| Compound | Space group | Case | Theory | Remark | Result | experiment |
|---|---|---|---|---|---|---|
| AlB2N2P | I-4m2, tetragonal | -3.6% axial strain along [100] at fixed cross-section | PET-MAD-S 1.6 (machine-learned potential) | - | E_strained − E_unstrained 16.87 meV per atom; σ_uniaxial (tensile > 0) -16.20 GPa | - |
| BeZnS2 | R3m | +1.5% uniaxial strain along [0001] | DFT-PBEsol | doubtful | phonon thermal conductivity perpendicular to the c-axis at 300 K 28.51 W/m·K | - |
| wurtzite CuI | P63mc | - | DFT-PBEsol | - | harmonic average of the effective mass of holes over crystal directions 0.441 m0; Hill shear modulus 16.52 GPa; Young's modulus (Voigt–Reuss–Hill average) 44.52 GPa; elastic tensor component C11 71.61 GPa; elastic tensor component C12 39.79 GPa | CuI (F-43m): hole mass = 1.4 m_e (from emission band temperature shift, exciton-electron collision emission) |
| fluorite-type AuGa2 | - | +1.5% uniaxial strain parallel to [001] | PBE+D4 | - | DOS within ~0.2 eV of EF 0.312 states/eV per atom; mean Fermi speed 11.04 10⁵ m/s; E_strained − E_unstrained 0.667 meV per atom; σ_uniaxial (tensile > 0) 0.719 GPa | - |
| LiAgSb2 | P4/nmm, tetragonal | - | DFT-PBEsol | - | ρ 6.951 g/cc; avg. NN distance rNN 2.935 Å; a-axis lattice constant 4.348 Å; cell length c 9.058 Å; mean bond length between the Li site and its 12 nearest neighbours 3.122 Å | - |
| pyrite-type RuS2 | Pa-3, cubic | - | DFT-PBEsol | without LO-TO splitting | highest Γ-point phonon frequency 438 cm^-1 | - |
| ordered Cd0.5Zn0.5Se | P-4m2, tetragonal | under an applied pressure of 6 GPa | HSE06@PBE | - | computed lowest direct bandgap 2.010 eV | Cd0.5Zn0.5Se (alloy, F-43m) at ambient pressure: band gap = 2.1 eV (experimental value quoted from Adachi's 2009 compilation) |
| PdTe2 | P-3m1 | -0.8% biaxial strain in the (0001) plane | SevenNet-0 (machine-learned potential) | without LO-TO splitting | highest Γ-point phonon frequency 125 cm^-1 | - |